Calculated properties

Experimentally, Ca3GeO (Imma) has an optical gap of 0.8 eV (from a Tauc plot for a direct gap, at room temperature, by diffuse reflectance, on a pressed powder).
Task: estimate the B3PW91 result for cubic antiperovskite Ca3GeO (Pm-3m) (at 8 GPa).
Answer: calculated bandgap energy 0.00 eV

Experiment gives TiC (Fm-3m) a volume of 10.13 Å³/atom (diffraction).
Task: estimate the PET-MAD-S 1.6 (machine-learned potential) result for rocksalt titanium carbide (No. 225).
Answer: volume 10.3 Å³ per atom

Task: estimate the DFT (r2SCAN) result for Li<sub>4</sub>HF<sub>3</sub> (No. 221) (+2.25% shear strain between [110] and [001]) (remark: without LO-TO splitting).
Answer: highest optical phonon frequency at Γ 990 cm⁻¹

Q: What does DFT (r2SCAN) give for Sc<sub>2</sub>S<sub>3</sub> (scandium(III) sulfide) (No. 12) (-0.75% uniaxial strain along [010])?
A: The lowest zone-center optical phonon frequency (negative if imaginary) is 84.44 cm⁻¹, the average electronic part of the relative permittivity is 7.173 and the polarization-averaged long-wavelength refractive index is 2.678.

Task: estimate the DFT (r2SCAN) result for GdCo<sub>2</sub>Si<sub>2</sub> (No. 123) (on the lattice of GdIr2Si2) (remark: doubtful).
Answer: highest Γ-point phonon frequency of the simulation cell 351.3 cm⁻¹

Task: estimate the hybrid DFT (HSE06) result for Cu<sub>3</sub>AsSe<sub>2</sub>S<sub>2</sub> (No. 35).
Answer: calculated bandgap energy 0.00 eV

Q: What does DD-r2SCANH give for CsRbKNaS2 (Pmm2)?
A: The calculated bandgap energy is 4.48 eV.

Q: What does DFT (PBEsol) give for CdGaAsS (No. 160)?
A: The bulk modulus B is 65 GPa.

Q: What does DFT (r2SCAN) give for Cs<sub>2</sub>CdSnBr<sub>6</sub> (No. 225) (on the lattice of Cs2CdSnCl6)?
A: The calculated lowest direct band-gap energy E<sub>dir</sub> is 2.131 eV.

Q: What does hybrid DFT (HSE06) give for TiCu<sub>2</sub>Sn (No. 123)?
A: The volume is 15.6 Å³ per atom.

Task: estimate the hybrid DFT (HSE06) result for TiHfO4 (I41/a).
Answer: lowest zone-center optical phonon frequency (negative if imaginary) 130.2 cm⁻¹

Task: estimate the PBEsol+SOC result for HfTi<sub>3</sub>Si<sub>2</sub> (No. 164).
Answer: calculated bandgap energy 0.00 eV

Task: estimate the DFT (PBEsol) result for Sc<sub>5</sub>Al<sub>2</sub>N<sub>7</sub> (No. 166) (+0.5% biaxial strain in the (0001) plane).
Answer: energy relative to the unstrained structure 0.846 meV atom⁻¹ and mean in-plane stress σ<sub>∥</sub> (positive = tensile) 2.600 GPa

Task: estimate the PET-OMat-S (machine-learned potential) result for TaCoRh (C2/m) (-1.5% biaxial strain in the (001) plane) (remark: without LO-TO splitting).
Answer: highest optical phonon frequency at Γ 238 cm⁻¹

Q: What does rev-vdW-DF2 give for Sc<sub>2</sub>TiZn<sub>3</sub> (No. 65)?
A: The DOS near E<sub>F</sub> (about ±0.2 eV) is 0.965 states/eV per atom, the spin polarization around the Fermi energy is -7.14 % and the maximum spin magnetic moment on a single atom is 0.495 Bohr magnetons.

Q: What does DFT (r2SCAN) give for TiPtFeAl (No. 119)?
A: The volume is 13.8 Å³ per atom.

Q: What does DFT (r2SCAN) give for NaCl-type magnesium selenide (+2.4% uniaxial strain along [001])?
A: The static dielectric constant is 19.7.

Task: estimate the DSH result for HgZn3Te4 (Cm).
Answer: calculated bandgap energy 1.71 eV

Q: What does DFT (r2SCAN) give for BaTe (barium telluride) (No. 194) (at 1.5 GPa)?
A: The static dielectric constant is 11.3.

Q: What does PBEsol+D3(BJ) give for MgHg<sub>4</sub>S<sub>4</sub>Se (No. 160) (-0.8% biaxial strain in the (0001) plane)?
A: The energy relative to the unstrained structure is 0.829 meV atom⁻¹ and the mean in-plane stress σ<sub>∥</sub> (positive = tensile) is -0.665 GPa.

Task: estimate the hybrid DFT (HSE06) result for Zn<sub>2</sub>TiSe<sub>2</sub>S<sub>2</sub> (No. 42).
Answer: enthalpy of formation -0.97 eV atom⁻¹

Q: What does WC give for SrCuSeF (No. 129) (remark: without LO-TO splitting)?
A: The highest optical phonon frequency at Γ is 298 cm⁻¹.

Q: What does HSE12s give for TaVGa (No. 74) (+0.5% biaxial strain in the (100) plane)?
A: The volume is 15.1 Å³ per atom.

Q: What does AM05+U give for Zn<sub>4</sub>SSe<sub>2</sub>Te (No. 121) (remark: without LO-TO splitting)?
A: The highest optical phonon frequency at Γ is 290 cm⁻¹.